Simulation summary

Ca₂BeZn₃P₄ (P3̄m1), (0001) facet, sites: 1; the study of adsorption in the RPA (on RPBE's orbitals and r2SCAN's structures); adsorption energy of NH3 in the RPA: -1.12 eV
Cs₃NbSe₄ (Pnma); HSE06; formation energy: -1.31 eV per atom
La₆Sc₄Al₅SiO₂₃N (C2); HSE06; calculated least direct gap: 3.60 eV; calculated band gap with spin-orbit coupling: 3.56 eV; density: 5.06 g/cm³; energy above competing phases: 24 meV/atom
Ti₃Cr₂Si₃ (P6₃/mcm), interstitial nitrogen atom (Nᵢ); r²SCAN; binding energy of one added N atom: 4.31 eV; volume that one added N atom takes up: 0.5 Å³; change of the cell's net moment with one N atom added: 0.00 μB
BaScO2F (P4/mmm); r²SCAN; volume: 14.4 Å³ per atom
Zn(OH)₂ (zinc hydroxide) (P3̄m1); r2SCAN+rVV10; net magnetic moment: 0.00 μB per atom
KAcO2 (R-3m); r²SCAN; net magnetic moment: 0.00 μB per atom
BaSrCuScO₃Te (P4/nmm); HSE06+D3; formation energy: -2.63 eV per atom
CsCuWTe₄ (I4̄); r²SCAN; net magnetic moment: 0.00 μB per atom
Na2MoTe4O12 (C2/c); r²SCAN; density: 5.09 g/cm³; energy above competing phases: -6 meV/atom; cohesive energy: 4.18 eV/atom [expt.: density = 5.086 g/cm³ (calculated from X-ray cell, X-ray diffraction)]
Ba4ZnNi2O9 (P321); r2SCAN+U; density: 6.38 g/cm³
Zr₇Nb₂N₁₀ (P6₃/mmc), (0001) facet; PBEsol; work function: 6.67 eV
K7AsTeS (P63mc); r2SCAN+rVV10; shear modulus: 9 GPa; Young's modulus: 22 GPa
L12 Ni₃Cu; r²SCAN; largest atomic moment: 0.62 μB; magnetisation: 0.47 T; size of the spin polarisation at Fermi level: 62 %; lead of parallel spins over the best other order: 52 meV per magnetic atom
BaAl₂O₄ (barium aluminate) (P3̄1m); r²SCAN; volume: 14.5 Å³ per atom [expt.: BaAl2O4 (P6322): volume = 14.88 Å³/atom (diffraction)]
AgCu₂NbTe₄ (P4̄2m); r²SCAN; net magnetic moment: 0.00 μB per atom
CoNb2O3 (P4/mmm), (110) surface; PBEsol; surface energy: 1.30 J/m²
Sr3Rh2 (P4/mbm); r²SCAN; largest atomic moment: 0.19 μB; magnetisation: 0.03 T; size of the spin polarisation at Fermi level: 6 %; lead of parallel spins over the best other order: 21 meV per magnetic atom
La₄Ru (I4₁/amd); r²SCAN; formation energy: -0.24 eV per atom
Mg4CdIn2Ga4O8(PO4)4 (C2/m); r2SCAN+rVV10; formation energy: -2.42 eV per atom
LaSb₃O₉ (P2₁/m); r²SCAN; shear modulus: 85 GPa; Young's modulus: 212 GPa
Zr₃Si₄SbSe (Amm2); r²SCAN; volume: 18.5 Å³ per atom
Ca₂Sc₂O₅ (R3̄m); r2SCAN+rVV10; calculated least direct gap: 4.35 eV
SnSiO₂F₄ (P1̄); r2SCAN+rVV10; density: 4.91 g/cm³; energy above competing phases: 101 meV/atom; cohesive energy: 4.91 eV/atom
SrTb₃Sc₂Mg₂Ge₄H₃ (P4/nmm); r²SCAN; density: 5.82 g/cm³; energy above competing phases: 93 meV/atom; states at Fermi level: 0.19 per eV per atom
Sr₃YAlNb₄SiO₁₄ (P2₁), interstitial hydrogen atom (Hᵢ); r2SCAN, against HSE06's band edges; defect's donor level, below the conduction-band bottom: 2.14 eV; defect's acceptor level, above the valence-band top: 0.20 eV; defect's deepest level, from the nearer band edge: 0.20 eV; formation energy of interstitial H⁺ at the valence-band top: 1.17 eV
Hf₅Zr₃As₂N₈Te₂ (P3m1); r²SCAN; calculated band gap: 0.00 eV
TiW2B4 (Pmma), (015) surface; r²SCAN; surface energy: 2.72 J/m²
Li₅SbTe (P4/mmm), (101) facet; r2SCAN+rVV10; surface energy: 0.43 J/m²
CdCl2-type nickel iodide, (0001) facet; RPBE; adsorption energy of O by RPBE: 3.05 eV
SmNiO3 (R-3); HSE06 (remark: 4f levels left out); calculated least direct gap: 1.92 eV
HoZnPO (R3̄m); r²SCAN (remark: 4f moments left out); net magnetic moment: 0.00 μB per atom